[DFT-HSE06] AgPd [I41/amd]: calculated electronic band gap = 0.00 eV
[PBEsol0] ilmenite O3SnZn: calculated electronic band gap = 4.22 eV; vs measured: band gap 3.7 eV (powder, optical absorption)
[DFT-HSE06] Sr2NiCuSb2 [P-6m2], -1.2% biaxial strain in the (0001) plane: calculated electronic band gap = 0.00 eV
[WC] Au2PRbS4 [I222, orthorhombic]: calculated electronic band gap = 1.31 eV
[DFT-HSE06] AsCdGe2MgP3 [P1, triclinic], +1.5% uniaxial strain along [010]: calculated electronic band gap = 1.87 eV
[LC-ωPBE] AlAsSZn [R3m, rhombohedral], -3.6% biaxial strain in the (0001) plane, other dimensions held: calculated electronic band gap = 6.86 eV
[DFT-HSE06] AgClSSr [P4/nmm, tetragonal]: calculated electronic band gap = 2.20 eV
[DFT-HSE06] TiMnRhPb [F-43m] (remark: doubtful): calculated electronic band gap = 0.46 eV
[revPBE0] Br2ILi [P63/mmc, hexagonal], -2% uniaxial strain along [1-100]: calculated electronic band gap = 2.46 eV
[DFT-HSE06] AsGa3InP3 [Amm2, orthorhombic]: calculated electronic band gap = 1.72 eV
[DFT-HSE06] WCu5Al4 [P4/mmm]: calculated electronic band gap = 0.00 eV
[DFT (LDA)] ordered GaAs0.25P0.75 [Amm2, orthorhombic]: calculated electronic band gap = 0.76 eV; vs measured: GaAs0.25P0.75 (alloy, F-43m): band gap 2.12 eV (300 K, indirect, single-crystal epitaxial film, optical measurement)
[HSE06+D3(BJ)] HfSSe5Sn2 [P3m1, trigonal]: calculated electronic band gap = 1.27 eV
[PBEsol+D3] Ba3MgO4 [Cmmm, orthorhombic]: calculated electronic band gap = 1.56 eV
[DFT-HSE06] CuGa2PtSr [I-4m2, tetragonal]: calculated electronic band gap = 0.00 eV
[DFT-HSE06] cubic Laves phase Co2Nb, +3% uniaxial strain along [111], other dimensions held: calculated electronic band gap = 0.00 eV; vs measured: unstrained Co2Nb (MgCu2 type, Fd-3m): band gap 0 eV (a metal, no gap)
[DFT-HSE06] Ir2Pt3RhTi2 [Fmmm, orthorhombic]: calculated electronic band gap = 0.00 eV
[HSE12+SOC] FNa3Te [Pm-3m, cubic], -2.4% biaxial strain in the (001) plane, other dimensions held: calculated electronic band gap = 3.64 eV
[M08-SO] MgTlO6I [P312], at 4 GPa: calculated electronic band gap = 5.15 eV
[DFT-PBEsol] Cs2S3Si [C2/m, monoclinic], -0.75% uniaxial strain along [010]: calculated electronic band gap = 2.88 eV
[r2SCAN+SOC] chalcopyrite AlCuS2: calculated electronic band gap = 2.27 eV; vs measured: band gap 3.49 eV (chalcopyrite, 300 K, direct, electroreflectance)
[HISS] ZrSeTe [P-3m1]: calculated electronic band gap = 0.00 eV
[r2SCAN0] Cd3HgSeTe3 [R3m, rhombohedral]: calculated electronic band gap = 1.73 eV
[r2SCAN+SOC] Cu2ZnY2Se5 [Cm], on the lattice of Cu2ZnIn2Se5: calculated electronic band gap = 0.95 eV
[DD-PBE0] MgO4Y2 [Cmce, orthorhombic]: calculated electronic band gap = 6.45 eV
[N12-SX] D022 TiAl3 [I4/mmm]: calculated electronic band gap = 0.00 eV; vs measured: TiAl3 (phase not stated): band gap 0 eV (metallic, no gap)
[DFT-r2SCAN] ordered Hg0.25Cd0.75Se [P-43m, cubic], on the lattice of HgZn3Se4: calculated electronic band gap = 0.91 eV
[DFT-PBEsol] Al3As2CuSe2 [P-4m2, tetragonal]: calculated electronic band gap = 0.92 eV
[DFT-HSE06] Ag4H5Li [I4/m, tetragonal] (remark: doubtful): calculated electronic band gap = 0.26 eV
[DFT-r2SCAN] ZnGa6SiN8 [P-42m]: calculated electronic band gap = 2.12 eV
[DFT-HSE06] AsBiLu2 [R-3m, rhombohedral], +1.2% biaxial strain in the (0001) plane: calculated electronic band gap = 0.00 eV
[DFT (LDA)] BaCaSi [Pnma, orthorhombic]: calculated electronic band gap = 0.00 eV